DFT results

With PBEsol, we obtain for SbAlAs2 (P3m1) (remark: without LO-TO splitting) a top zone-centre optical mode of 248 cm-1.

With LDA, we obtain for Cu$_{3}$NiPt$_{2}$ (P-3m1) (under biaxial strain of +2% in the (0001) plane) a magnetic moment per atom of 0.15 Bohr magnetons per atom.

Calculations on rutile titanium dioxide (P4$_{2}$/mnm) (ε_[001] = -1.6%, uniaxial) with r2SCANh yield a computed lowest direct bandgap of 3.060 eV. Experimentally, unstrained TiO2 (rutile, P42/mnm) has a smallest direct gap of 3.2 eV.

Calculations on Co2AgCu (R3m) (+1% biaxial strain in the (0001) plane) with PBEsol yield an electronic DOS in a window of about ±0.2 eV centered on the Fermi energy of 0.608 states/eV per atom, a Fermi-surface average of v$_{F}$ of 4.597 10⁵ m/s, a spin polarisation in the vicinity of the Fermi level of -48.80 %, a maximum local spin moment of 1.677 Bohr magnetons, a strain energy of 2.741 meV per atom and an average in-plane stress (tensile positive) of 3.489 GPa.

Calculations on alpha-nickel(II) sulfide ((0001) in-plane biaxial strain of +2.4%, no out-of-plane cell relaxation) with PBEsol yield a lowest ω$_{opt}$(Γ) (< 0 if imaginary) of 57.94 cm-1.

With PET-MAD-S 1.6 (machine-learned potential), we obtain for ordered ZnS$_{0.6}$Se$_{0.4}$ (R3m) (ε_[1-100] = -1%, uniaxial) a strain energy of 0.582 meV per atom and a uniaxial tensile stress (negative in compression) of -0.886 GPa.

With PBEsol, we obtain for GeSiW (I4mm) (under biaxial strain of +1.5% in the (001) plane) an electronic DOS in a window of about ±0.2 eV centered on the Fermi energy of 0.136 states/eV per atom, a strain energy of 9.289 meV per atom, an average in-plane stress (tensile positive) of 6.808 GPa and a Fermi-surface average of v$_{F}$ of 4.619 10⁵ m/s.

Calculations on dhcp aluminum with PET-OMat-S (machine-learned potential) yield a lowest ω$_{opt}$(Γ) (< 0 if imaginary) of 85.91 cm-1.

Calculations on manganese dioxide (P4$_{2}$nm) with HSE06 yield a computed VBM–CBM gap of 2.29 eV. In experiments on MnO2 (β, P42/mnm), the band gap is 0.26 eV.

Calculations on CoMnOS (Cm) (ε_[010] = +2%, uniaxial) with PBE+D2 yield a maximum local spin moment of 3.631 Bohr magnetons.

Calculations on B$_{3}$In$_{2}$N$_{3}$P$_{2}$ (Cm) (under an applied pressure of 5 GPa) with PBE yield a computed lowest direct bandgap of 0.785 eV.

Calculations on a nanosheet of SnTe$_{2}$Zn with PBE yield a computed VBM–CBM gap of 0.26 eV.

Calculations on Mo$_{4}$N$_{5}$Zr (Immm) with PET-MAD-S 1.6 (machine-learned potential) yield a lowest ω$_{opt}$(Γ) (< 0 if imaginary) of -247.1 cm-1.

With WC, we obtain for LaTaO4 (Cmmm) an electron effective mass m* of 0.76 m₀.

With PBE, we obtain for Ge$_{2}$O$_{6}$Ti (C2) (remark: doubtful) a directionally averaged hole effective mass (harmonic mean) of 4.746 m₀.

With SCAN, we obtain for MgSnAs2 (R3m) (-3% uniaxial strain along [0001]) (remark: doubtful) an electronic DOS in a window of about ±0.2 eV centered on the Fermi energy of 0.047 states/eV per atom.

With rVV10, we obtain for Pb$_{4}$S$_{2}$SeTe (Pm) (remark: doubtful) a directionally averaged hole effective mass (harmonic mean) of 0.400 m₀.

Calculations on Ir$_{2}$MgO$_{4}$ (Fd-3m) ((001) in-plane biaxial strain of +3%, no out-of-plane cell relaxation) with HSE06@PBE yield a computed lowest direct bandgap of 2.503 eV.

With MACE-MPA-0+D3(BJ) (machine-learned potential), we obtain for KO$_{6}$Ti$_{2}$Y (I-42m) a lowest ω$_{opt}$(Γ) (< 0 if imaginary) of -134.1 cm-1.

Calculations on Mg$_{2}$O$_{6}$SnTi (Pmm2) with LAK yield a heat of formation of -2.53 eV atom⁻¹.

Calculations on Ba$_{2}$Cu$_{3}$LuO$_{6}$ (P4/mmm) (ε_[001] = +2.4%, uniaxial) with PBE yield a strain energy of 2.189 meV per atom and a uniaxial tensile stress (negative in compression) of 2.156 GPa.

Calculations on a nanosheet of As$_{3}$Bi$_{2}$Br$_{3}$Ga$_{2}$ (lattice parameters set to Bi$_{2}$In$_{2}$As$_{3}$Br$_{3}$ values) with rVV10 yield a lowest ω$_{opt}$(Γ) (< 0 if imaginary) of 17.50 cm-1.

Calculations on cobalt (Fm-3m) with PBE yield an electronic DOS in a window of about ±0.2 eV centered on the Fermi energy of 1.173 states/eV per atom, a Fermi-surface average of v$_{F}$ of 3.730 10⁵ m/s, a spin polarisation in the vicinity of the Fermi level of -73.61 %, a maximum local spin moment of 1.688 Bohr magnetons, a shear modulus (VRH average) of 104.9 GPa and a Young's modulus (Voigt–Reuss–Hill average) of 271.2 GPa. In the lab, it shows a Young's modulus of 199.7 GPa (β (fcc), 298 K). In the lab, Co (cubic close-packed (fcc), nanocrystalline, Fm-3m) shows an ordered moment of 1.8 μB (film, 21.6 nm, for Co, 300 K, SQUID magnetometry). In the lab, Co (ε, hexagonal, P63/mmc) shows a shear modulus of 76 GPa.

With PBE+D3(BJ), we obtain for GaSeTeTl (P-6m2) (under biaxial strain of +3% in the (0001) plane) a strain energy of 10.74 meV per atom and an average in-plane stress (tensile positive) of 1.852 GPa.

Calculations on AsGaInSb (Pmn2$_{1}$) with PBE+D3 (remark: doubtful: it includes the strain energy of another functional's geometry) yield a heat of formation of -0.19 eV atom⁻¹.

With PBE, we obtain for ordered AlP$_{0.75}$As$_{0.25}$ (P-4m2) a computed lowest direct bandgap of 1.524 eV.

Calculations on PtW (P4/mmm) with r2SCAN yield an electronic DOS in a window of about ±0.2 eV centered on the Fermi energy of 0.653 states/eV per atom and a Fermi-surface average of v$_{F}$ of 4.936 10⁵ m/s.

With r2SCAN, we obtain for Mg6Sb3As (R-3m) a heat of formation of -0.43 eV atom⁻¹.

Calculations on Ge$_{2}$O$_{8}$SiW (C2/m) with r2SCAN yield an atomic volume of 9.4 A^3/atom.

Calculations on GeSi$_{5}$ (Cm) (under biaxial strain of -1.2% in the (001) plane) with r2SCAN yield a unit-cell edge length a of 10.66 Å, a b lattice parameter of 3.808 Å, a c of 12.80 Å, a volumetric mass density of 2.725 g/cm³, a ⟨d$_{NN}$⟩ of 2.335 Å and a d$_{min}$(Ge–first shell) of 2.352 Å.

With PBE, we obtain for AgAlLi$_{2}$N$_{2}$ (Pmn2$_{1}$) (under an applied pressure of 3 GPa) a computed VBM–CBM gap of 0.35 eV.

Calculations on PbSi5Ge6 (P-4m2) with PET-OMAD-S (machine-learned potential) yield a C11 of 120.6 GPa, a C12 of 31.67 GPa, a C13 of 51.46 GPa, a C33 of 99.39 GPa and a C44 of -17.56 GPa.